DFT-LDA run on Se3W [Pm-3m, #221] finished: volume = 29 Å³/atom
SCAN run on MnSe2 [P63/mmc, #194], on the lattice of VSe2 finished: density of states within about 0.2 eV of the Fermi level = 0.307 states/eV per atom, spin polarisation near the Fermi level = 97.96 %, largest spin moment on one atom = 3.465 μB; vs experiment: unstrained MnSe2 (cubic, Pa-3): ordered moment = 5 μB (for Mn, 4.2 K)
N12 run on ordered KTa0.5Nb0.5O3 [Imm2, #44], -1% biaxial strain in the (010) plane (remark: doubtful: the cell's symmetry or starting geometry may have kept it from a lower structure) finished: mean electronic relative permittivity = 5.819
r2SCAN meta-GGA run on V5Ru [Cmmm], -1.5% biaxial strain in the (100) plane finished: volume = 13 Å³/atom
GGA-PBEsol run on AsB2In2N2Sb [Cm, #8] finished: formation energy = 0.0 eV/atom
MACE-MPA-0 (machine-learned potential) run on Al3Cu6MoTa2 [Cmmm, #65] finished: formation energy = -0.1 eV/atom
r2SCAN meta-GGA run on CsRb3Cu2O4 [Amm2] (remark: doubtful: the gap is so narrow that the bands may be crossed or inverted) finished: computed band gap = 0.1 eV
DFT-LDA run on GaTi2 [P63/mmc, #194] finished: volume = 15 Å³/atom; vs experiment: volume = 16.15 Å³/atom (diffraction)